crystal, symmetry, method, volume [Å³ per atom], experimental value
BaInGe2S6, C2/c, r²SCAN+rVV10, 24.5, -
Y2MgSb4, P-4m2, r²SCAN+rVV10, 28.0, -
KSrFeF6, P312, r²SCAN+U, 16.5, -
SrCaCu2As2, P-3m1, r2SCAN, 21.0, -
LiBiMgO4, Imma, r2SCAN, 12.2, -
Cu2PtSn, Pmmn, r2SCAN, 14.8, -
D022 Mn3Ge, -, r2SCAN, 12.8, -
Ti3Ta2Co2, C2/m, r2SCAN, 15.3, -
Ba2AgGa3, Fmmm, r2SCAN, 29.3, -
Tl2PtBr2Cl2, Pmm2, r²SCAN+rVV10, 31.3, -
CsBiBr4, P21/c, r²SCAN+rVV10, 38.4, -
MnOs2O8, P-1, r²SCAN+rVV10, 12.7, -
MgZrIr2, P4/mmm, r2SCAN, 16.2, -
C10H9I3N2, P-1, r²SCAN+rVV10, 13.7, "volume 14.05 Å³/atom (100 K, diffraction)"
Pd8Ga2Sn, Immm, r2SCAN, 15.5, -
MgAuZn, P-62m, r2SCAN, 17.7, -